First-principles data

ZnSe (zinc selenide), [111] axis strained uniaxially by +2% | Stillinger-Weber (force field) | volume 23 Å³/atom; vs lab value: unstrained ZnSe (F-43m): volume = 22.76 Å³/atom (diffraction)
trigonal ordered Cd0.5Zn0.5S (P3m1, #156) | PET-OMat-S (machine-learned potential) | volume 23 Å³/atom
La2AuGe3Si3 (Amm2), at 1 GPa | PBEsol | volume 21 Å³/atom
ZnSiN2 (R3m), -2% biaxial strain in the (0001) plane | optB88-vdW | volume 10 Å³/atom
SnPb3C2Ge2 (P3m1) | LDA | volume 23 Å³/atom
HfTi7Si7Ge (Pm), +3% biaxial strain in the (001) plane | PBEsol | volume 16 Å³/atom
tetragonal SrHfO3 (strontium hafnate) (P4/mbm, #127) | SevenNet-0 (machine-learned potential) | volume 14 Å³/atom
trigonal BaSr2MgGe2O8 (P-3m1, #164) | r²SCAN | volume 14 Å³/atom
MgPbZnS3 (Imm2), at 6 GPa | PBE | volume 19 Å³/atom
Ni4GeSi3 (R3), +0.5% biaxial strain in the (0001) plane | SevenNet-l3i5 (machine-learned potential) | volume 12 Å³/atom
rhombohedral GeBiSbS4 (R3m, #160) | LDA | volume 22 Å³/atom
cubic LiCr7O12 (Im-3, #204) | PBE+U | volume 10 Å³/atom
tetragonal PbTiO3 (P4mm) | LDA | volume 12 Å³/atom; vs lab value: volume = 12.66 Å³/atom (90 K, diffraction)
trigonal Ge4S3SeTe4 (P3m1, #156) | rev-vdW-DF2 | volume 24 Å³/atom
trigonal CuInSe2 (copper indium diselenide) (P3m1, #156), (0001) plane strained biaxially by +2% | PBEsol | volume 25 Å³/atom; vs lab value: unstrained CuInSe2 (I-42d): volume = 24.30 Å³/atom (293 K, diffraction)
Na2CoAlO4 (C2/m) | PET-MAD-S 1.6 (machine-learned potential) | volume 9 Å³/atom
monoclinic ordered PdGe0.25Si0.75 (Pm, #6) | PET-OMat-S (machine-learned potential) | volume 15 Å³/atom
cubic NbW (Pm-3m, #221) | PBE | volume 17 Å³/atom
rhombohedral CdBe4S5 (R3m, #160) | PBEsol | volume 16 Å³/atom
HfZrN2 (P-1) | PBEsol | volume 12 Å³/atom
CdIn2SnO4 (P-3m1) | r2SCAN+rVV10 | volume 17 Å³/atom
B1 aluminum nitride | LDA | volume 8 Å³/atom; vs lab value: AlN (P63mc): volume = 10.43 Å³/atom (diffraction)
tetragonal CsPbICl2 (P4/mmm, #123) | AM05 | volume 41 Å³/atom
trigonal Hg6S5Se (P3m1, #156) | MACE-MPA-0 (machine-learned potential) | volume 28 Å³/atom
In3GaN2As2 (Pmm2) | PBEsol | volume 20 Å³/atom
tetragonal Co2HfSi2 (I4/mmm, #139), pressurized to 8 GPa | PBEsol | volume 13 Å³/atom
tetragonal ordered Sn0.75Ge0.25 (P-4m2, #115) | r²SCAN | volume 32 Å³/atom
orthorhombic KLaTi2O6 (Amm2, #38), (001) plane strained biaxially by -2% | vdW-DF-C09 | volume 12 Å³/atom
cubic RuGe (Pm-3m, #221) | r²SCAN | volume 14 Å³/atom
hexagonal Au6BSi2 (P-62m, #189) | SevenNet-0 (machine-learned potential) | volume 17 Å³/atom
trigonal ordered AlSe0.75S0.25 (P3m1, #156) | LDA | volume 23 Å³/atom
GeWSe4 (P2/m) | LDA | volume 22 Å³/atom